DFT results

[r²SCAN] ZrTiCu₂ (Fm3̄m, no. 225): magnetic moment = 0.46 μB per atom
[r²SCAN] Ta₆Cr₃Fe₃C₂ (Imm2, no. 44): resistivity times mean free path along worst axis = 64.1 ×10⁻¹⁶ Ω m², spin polarisation of current = 42 %
[r²SCAN] La₂RhZn₇ (P4̄m2, no. 115): states at the Fermi level per eV per atom of its element (La 5d) = 1.20, states at the Fermi level per eV per atom of its element (La 4f) = 0.11, states at the Fermi level per eV per atom of its element (Rh 4d) = 0.60, states at the Fermi level per eV per atom of its element (Zn 3d) = 0.011
[r2SCAN+U+rVV10] K₅CrCl₈ (Cmmm, no. 65): effective density of valence states at 300 K = 7.5e+20 per cm³, distance to the next valence band of its spin = 0.01 eV, distance to the valence top of the other spin = 0.06 eV
[r2SCAN+rVV10] K₃BSe₃ (C2/c, no. 15): electron effective mass = 1.90 electron masses
[r²SCAN] Sc₂ZnIn₂ (Amm2, no. 38): mean Bader basin volume (Sc) = 13.4 Å³, mean Bader basin volume (Zn) = 20.6 Å³, mean Bader basin volume (In) = 28.4 Å³
[r²SCAN] Mg6InGa5 (Immm): permittivity at 633 nm (ε1) = -9.6, permittivity at 633 nm (ε2) = 18
[r2SCAN+rVV10] C₁₄H₁₄O₂Se₂ (P1̄, no. 2): electron effective mass = 1.80 electron masses
[r²SCAN] NaEuGa4 (P-6m2): electrons per atom (filled shells, Ga 4p) = 2.1, band centre from the Fermi level (filled shells, Ga 4p) = -2.41 eV
[r²SCAN] Sr₂Ni₄GeAs₃ (P4̄m2, no. 115): volume = 17.1 Å³ per atom
[r²SCAN] Y₂Co₂Ga (Immm, no. 71): colour CIELAB (L*) = 77, colour CIELAB (a*) = 2, colour CIELAB (b*) = 2, colour CIELAB (C*) = 2
[r²SCAN] VCr₂Si₆ (C222, no. 21): electrons per atom (filled shells, V 3d) = 4.3, band centre from the Fermi level (filled shells, V 3d) = -2.14 eV, electrons per atom (filled shells, Cr 3d) = 5.6, band centre from the Fermi level (filled shells, Cr 3d) = -2.25 eV, electrons per atom (filled shells, Si 3p) = 2.7, band centre from the Fermi level (filled shells, Si 3p) = -5.20 eV
[r²SCAN] Mg₃CuGa₃Ge₂ (P6̄2m, no. 189): reflectance (450 nm) = 65 %, reflectance (550 nm) = 62 %, reflectance (633 nm) = 68 %, reflectance (650 nm) = 69 %
[r2SCAN+U] TlFeF₄ (C2/c, no. 15): hole mass (at 6° from a) = 1.5 m_e, hole mass (along b) = 1.7 m_e, hole mass (at 6° from the normal to the ab plane) = 4.0 m_e
[r²SCAN] HfCo (Cmcm, no. 63): volume = 15.8 Å³ per atom; vs experiment: HfCo (Pm-3m): volume 15.84 Å³/atom (diffraction)
[r2SCAN+rVV10] BaAu₃Sb (Cmcm, no. 63): interband ε2 (3 eV) = 9.1, interband ε2 (5 eV) = 6.4
[r²SCAN] La₂Ru₃Ge (R3̄m, no. 166): resistivity times mean free path along worst axis = 17.5 ×10⁻¹⁶ Ω m²
[r2SCAN+rVV10] Ra3Zr2S7 (I4/mmm): hole mass (in the ab plane) = 1.9 m_e, hole mass (along c) = 1.2 m_e
[r²SCAN] VMoNiIr (Pmmm, no. 47): resistivity times mean free path along worst axis = 9.35 ×10⁻¹⁶ Ω m²
[r²SCAN] Nb₄CuSi (P4/mcc, no. 124): computed band gap = 0.00 eV
[r²SCAN] PtBi₂S (R3̄m, no. 166): colour CIELAB (L*) = 84, colour CIELAB (a*) = -3, colour CIELAB (b*) = 0.00, colour CIELAB (C*) = 3
[r2SCAN + spin-orbit coupling] TlPbPS₄ (Pnma, no. 62): valence spin splitting = 0.00 meV, valence spin splitting coefficient α = 0.00 eV Å, conduction spin splitting = 0.00 meV, conduction spin splitting coefficient α = 0.00 eV Å
[r²SCAN] HfCo3Al2 (P-3m1): electrons per atom (filled shells, Hf 5d) = 3.3, band centre from the Fermi level (filled shells, Hf 5d) = -3.01 eV, electrons per atom (filled shells, Co 3d) = 7.9, band centre from the Fermi level (filled shells, Co 3d) = -2.13 eV, electrons per atom (filled shells, Al 3p) = 2.4, band centre from the Fermi level (filled shells, Al 3p) = -3.77 eV
[r²SCAN] TlMgGaO4 (R3m): electron density of states mass = 0.25 m_e, effective density of conduction states at 300 K = 3.1e+18 per cm³, distance to the next conduction band = 3.19 eV, hole mass = 3.4 m_e, hole density of states mass = 11 m_e, effective density of valence states at 300 K = 8.6e+20 per cm³
[r²SCAN] Ca₂Cu₇Zn₃ (P2/m, no. 10): field gradient Vzz (Ca) = 2.67 ×10²¹ V/m², field gradient's asymmetry (Ca) = 0.18, quadrupole coupling size (Ca) = 2.64 MHz, highest NQR line (Ca) = 0.563 MHz
[r²SCAN] TbGaTeO₆ (P312, no. 149): hole mass (in the ab plane) = 7.4 m_e, hole mass (along c) = 3.7 m_e
[r²SCAN] La₅YAl₆ (Immm, no. 71): elastic constant (C44) = 53.6 GPa, elastic constant (C55) = 10.7 GPa, elastic constant (C66) = 51.6 GPa
[r²SCAN] MgWRh₂ (P4/mmm, no. 123): field gradient Vzz (Rh) = 5.20 ×10²¹ V/m², field gradient's asymmetry (Rh) = 0.00
[r2SCAN+rVV10] C₂₄H₁₆Cu₂FeI₄N₈ (P1̄, no. 2): field gradient Vzz (Cu) = 14.8 ×10²¹ V/m², field gradient's asymmetry (Cu) = 0.37, quadrupole coupling size (Cu) = 78.6 MHz, highest NQR line (Cu) = 40.2 MHz, field gradient Vzz (Fe) = 3.35 ×10²¹ V/m², field gradient's asymmetry (Fe) = 0.45
[r2SCAN+U] manganese sulfite (P2₁/c, no. 14): elastic constant (C11) = 109 GPa, elastic constant (C12) = 33.5 GPa, elastic constant (C13) = 31.8 GPa, elastic constant (C22) = 57.2 GPa, elastic constant (C23) = 18.2 GPa, elastic constant (C33) = 54.2 GPa
[r²SCAN] Cu₅ZnP (P4/mmm, no. 123): colour CIELAB (L*) = 79, colour CIELAB (a*) = 8, colour CIELAB (b*) = 12, colour CIELAB (C*) = 15
[r²SCAN] Mg₃Au₄Al₄ (Immm, no. 71): volume = 18.4 Å³ per atom